Calculated properties

DFT (PBEsol) predicts that a (001) film of ZrIn2 (about 14 Å thick) has a lattice parameter a of 4.365 Å, a lattice parameter b of 4.365 Å, an average distance from each atom to its closest neighbor of 3.012 Å and a thickness d from the bottommost to the topmost atom of 11.79 Å. DFT (PBEsol) gives Y4Zn3Al (space group R-3m) an incompressibility of 67 GPa. HSE06 hybrid DFT predicts that Hf2CSe (space group R3m) has a DOS within ~0.2 eV of EF of 0.105 states/eV per atom. rev-vdW-DF2 gives germanium(II) sulfide (space group P63mc) a V/N of 22 A^3/atom. Experimentally, GeS (Pnma) has a volume of 20.54 Å³/atom (diffraction). DFT (PBEsol) gives a neutral O vacancy (site 4 of 8) in Cd4Sn5GeO16 (space group P-1) (52-atom cell, from the pure elements) (remark: doubtful: the cell isn't fully relaxed) a ΔEf of 3.3 eV. r2SCAN meta-GGA gives the (100) surface of Ir3Zn7 (space group C2/m) (13.3 Å film) a DOS within ~0.2 eV of EF of 0.305 states/eV per atom. DFT (PBEsol) predicts that a Sn substitutional on Al in YPd5Al2 (space group Fmmm) (1 in 8) has a ΔE_sub of 1.4 eV. HISS predicts that ordered GdPd2Si1.5Ge0.5 (space group Amm2) has a DOS within ~0.4 eV of EF of 0.348 states/eV per atom, a DOS spin polarization near EF of -5.88 %, a largest local spin magnetic moment μ_spin of 7.116 μB and a GdPd2Si2–GdPd2Ge2 mixing energy (I4/mmm endmembers as reference) of -1.299 meV atom⁻¹. r2SCAN meta-GGA gives a Mo substitutional on vanadium in Nb6VAl (space group Pm-3) (1 in 4) a ΔE_sub of -0.1 eV. DFT (PBEsol) predicts that a Ga substitutional on In (10-fold site) in Ag4In5 (space group C2/m) (1 in 15) has a DOS within ~0.4 eV of EF of 0.306 states/eV per atom. HSE06 hybrid DFT predicts that GdAgSi (space group P-62m) (remark: doubtful: it includes the strain energy of another functional's geometry) has a ΔHf of -0.6 eV atom⁻¹. r2SCAN meta-GGA predicts that Si substituting for Sn in BaSrHgSn (space group F-43m) (1 in 8) has a ΔE_sub of 1.0 eV. r2SCAN meta-GGA predicts that the (101) surface of Co3Pt2Al (space group P4/mmm) (10.4 Å film) has a net magnetization of 1.0 μ_B/atom. DFT (PBEsol) predicts that a Sc substitutional on Ti in L12 TiIr3 (1 in 8) has a DOS within ~0.4 eV of EF of 0.760 states/eV per atom. r2SCAN+SOC gives Mo2Si3C5 (space group Cm) a DOS within ~0.4 eV of EF of 0.301 states/eV per atom. HISS gives a (10-10) slab of Ba2Sr7 (space group P-3m1) (11.6 Å film) a computed band-gap energy of 0.0 eV.